First-principles data

compound & symmetry & system & theory & volume [Å³/atom] & experiment \\
\hline
CsTlBr$_3$ & Pm$\bar{3}$m, cubic & - & PBE & 40 & - \\
tetragonal PbTiO$_3$ & P4mm, tetragonal & - & PET-MAD-S 1.6 (machine-learned potential) & 13 & volume = 12.67 Å³/atom (158 K, diffraction) \\
NbMn$_4$Ni$_4$As$_4$ & I4/m, tetragonal & - & PBE & 14 & - \\
SnGeSi$_4$O$_{12}$ & C2, monoclinic & (001) in-plane biaxial strain of -1% & PET-OMat-S (machine-learned potential) & 14 & - \\
InGaN$_2$ & R3m, rhombohedral & at p = 1 GPa & PET-OMat-S (machine-learned potential) & 14 & - \\
NaLi$_5$Sb$_2$ & P3m1, trigonal & - & PET-OMat-S+D3(BJ) (machine-learned potential) & 20 & - \\
Pb2ZnO3 & P4mm & - & rev-vdW-DF2 & 18 & - \\
In$_4$GaAl$_2$P$_7$ & R3m, rhombohedral & at p = 1 GPa & GFN1-xTB (tight binding) & 24 & - \\